In the lab, Sn (I41/amd) shows a volume of 27.06 Å³/atom (298 K, diffraction). According to r2SCAN+rVV10, beta-Sn in I41/amd has a cell volume per atom of 27 Å3/atom.
According to PBEsol, orthorhombic ordered InTe0.5S0.5 in Ima2 (under biaxial strain of +2.4% in the (001) plane, other dimensions fixed) has an E(ε) − E(0) of 5.879 meV atom⁻¹ and a mean in-plane stress σ_∥ (positive = tensile) of 1.374 GPa.
According to PBE, ScGe2SbS5 in P3m1 has a computed energy band gap of 0.8 eV.
Experiment gives unstrained FeSb2S4 (Pnma) a volume of 21.77 Å³/atom (diffraction). At the PET-OMAD-S (machine-learned potential) level, berthierite (FeSb2S4) in Pnma (+2.4% biaxial strain in the (001) plane) shows a cell volume per atom of 19 Å3/atom.